When triclinic Se₄V₃ [#2] (uniaxial strain ε = +1.5% along [100]) is calculated with MACE-MPA-0 (machine-learned potential), the volume is 18.5 Å³ per atom. When unstrained Se4V3 (C2/m) is measured, the volume is 18.24 Å³/atom (diffraction).
We ran vdW-DF2 on tetragonal Cl₂O [#141] and found that its volume is 21.9 Å³ per atom.
We ran rev-vdW-DF2 on YCl3 [Pmmn] and found that its volume is 26.8 Å³ per atom. As measured, YCl3 (C2/m) has a volume of 31.05 Å³/atom (diffraction).
We ran r2SCAN on rhombohedral Mo₃W₄ [#166] (biaxial ε_∥ = +2.4%, (0001) plane) and found that its volume is 16.2 Å³ per atom.
We ran LDA on hexagonal Ga₂SeTe [#186] and found that its volume is 26.2 Å³ per atom.
When monoclinic Mo₅Ni₂ [#12] (P = 6 GPa) is calculated with r2SCAN, the volume is 14.0 Å³ per atom.
When monoclinic Ag₃CuSr₄Zn₂ [#8] is calculated with HSE06, the volume is 27.7 Å³ per atom.
We ran PET-MAD-S 1.6 (machine-learned potential) on rhombohedral Bi₂Sb₆Sn₃ [#160] (P = 0.5 GPa) and found that its volume is 30.8 Å³ per atom.
When orthorhombic AlLu₂O₇Ta [#63] is calculated with r2SCAN, the volume is 12.2 Å³ per atom.
We ran MACE-MPA-0 (machine-learned potential) on monoclinic HgNaSe [#12] (uniaxial strain ε = +1% along [001]) and found that its volume is 32.3 Å³ per atom.
We ran r2SCAN on CaF2-type nickel disilicide and found that its volume is 13.0 Å³ per atom. In experiments on NiSi2 (Fm-3m), the volume is 13.17 Å³/atom (diffraction).
We ran r2SCAN on orthorhombic As₂GaIn₄P₃ [#44] (biaxial ε_∥ = -1%, (001) plane) and found that its volume is 25.3 Å³ per atom.